LDA gives CoAgO4 (Amm2, orthorhombic) (at the lattice parameters of CoCuO4) a theoretical band gap of 0.00 eV.
LDA+SOC gives CuNbO3 (R-3c) (-2% biaxial strain in the (0001) plane) a theoretical band gap of 0.34 eV. When unstrained CuNbO3 (C2/m) is measured, the band gap is 2.0 eV.